Simulation summary

Task: estimate the r2SCAN result for Al2CNTi4 (P-31m, No. 162).
Answer: lattice constant a 5.238 Å, lattice constant c 13.60 Å, density 4.184 g/cm³, mean distance to the nearest neighbour 2.274 Å, shortest distance from Al to its first shell of neighbours 2.833 Å and longest distance from Al to its first shell of neighbours 3.025 Å
Experimentally, Ti2AlC0.5N0.5 (alloy, hexagonal, P63/mmc) has a density of 4.2 g/cm³ (polycrystal, experimental density).

Task: estimate the PBEsol result for Cu5MgS5Se (P3m1, No. 156).
Answer: calculated band gap 0.00 eV

Q: What does LDA give for the cadmium strontium iridium oxide CdSr2IrO5 (Immm, No. 71)?
A: The formation energy is -2.03 eV/atom.

Q: What does EV93 give for MnFe8Pt2Pd intermetallic (Amm2, No. 38) (remark: not the ground state; doubtful: the cells may differ in a second way, such as a distortion that only some of them made, so their differences needn't come from the stated change)?
A: The density of states within about 0.4 eV of the Fermi level is 0.919 states/eV per atom.

Q: What does r2SCAN give for the chromium iron cobalt boride Cr6FeCoB4 (Amm2, No. 38) (+0.8% biaxial strain in the (001) plane)?
A: The calculated band gap is 0.00 eV.

Task: estimate the r2SCAN result for Ti2Ta5 (R-3m).
Answer: calculated band gap 0.00 eV

Q: What does LDA give for C14H14Cl2N2O4Pt (C2/c, No. 15) (at 1.5 GPa)?
A: The calculated smallest direct gap is 1.958 eV.

Task: estimate the r2SCAN result for Ag3CuRu2 intermetallic (Amm2, No. 38).
Answer: density of states within about 0.2 eV of the Fermi level 0.723 states/eV per atom, spin polarisation near the Fermi level -34.51 % and largest spin moment on one atom 1.720 μB

Q: What does CHGNet 0.3.0+D3(BJ) (machine-learned potential) give for CsKIn2F6 (R3) (+1.6% biaxial strain in the (10-10) plane)?
A: The volume is 19.9 Å³/atom.

Q: What does PBEsol give for L10 IrNb (remark: doubtful: two programs disagree under PBEsol)?
A: The refractive index at 589 nm is 4.284.

Q: What does MS1 give for GeHfO8Zr2 (Cmmm, No. 65)?
A: The volume is 12.0 Å³/atom.

Q: What does r2SCAN give for Mg2O4Si (P-3m1, No. 164) (-2.4% biaxial strain in the (0001) plane)?
A: The volume is 10.0 Å³/atom.
When unstrained Mg2O4Si (Pnma) is measured, the volume is 10.37 Å³/atom (diffraction).

Q: What does PBEsol give for HgIn4P4Se (R3m, No. 160) (remark: doubtful: the gap is so narrow that the bands may be inverted)?
A: The mean electron effective mass is 0.03 m_e.

Task: estimate the PET-OMAD-S (machine-learned potential) result for YAgGa intermetallic (C2/m, No. 12).
Answer: volume 20.3 Å³/atom

Q: What does r²SCAN+rVV10 give for ZrCo5Al2 intermetallic (R-3m, No. 166) (remark: doubtful: it includes the strain energy of another functional's geometry)?
A: The formation energy is -0.21 eV/atom.

Q: What does rVV10 give for hexachlorobenzene (C6Cl6) (+0.5% biaxial strain in the (100) plane)?
A: The energy relative to the unstrained cell is 0.054 meV/atom and the mean in-plane stress, positive in tension is 0.122 GPa.

Task: estimate the SevenNet-l3i5 (machine-learned potential) result for ScNi4Li intermetallic (F-43m, No. 216) (remark: without LO-TO splitting).
Answer: highest zone-center phonon frequency 352 cm-1

Task: estimate the r²SCAN+D4 result for C6H8I4Hg2N2 (P-1, No. 2) (at 4 GPa).
Answer: calculated smallest direct gap 1.875 eV

Q: What does LDA give for IrRu4Ni3 intermetallic (P2/m, No. 10)?
A: The volume is 12.3 Å³/atom.

Q: What does r2SCAN give for the cobalt silicide CoSi2 (Pnnm, No. 58)?
A: The density of states within about 0.2 eV of the Fermi level is 0.325 states/eV per atom and the energy relative to the I4/mcm structure is 132.1 meV/atom.

Task: estimate the r2SCAN result for CdS4SiTl2 (I-42m, No. 121).
Answer: bulk modulus 33 GPa

Task: estimate the LDA result for MgIn intermetallic (C2/m, No. 12) (remark: doubtful).
Answer: mean Fermi velocity 10.88 10⁵ m/s

Q: What does RPA@r²SCAN give for AsLiOSe (Cm, No. 8)?
A: The formation energy is -1.02 eV/atom.

Task: estimate the SG4 result for the barium scandium oxide BaSc4O7 (Pmn21, No. 31) (on the lattice of BaGa4O7).
Answer: onset of strong absorption (10 per μm) 4.673 eV, reflectance at 589 nm 13.41 %, refractive index at 589 nm 2.155, extinction coefficient at 589 nm 0.000, refractive index at 193 nm 2.530 and extinction coefficient at 193 nm 1.359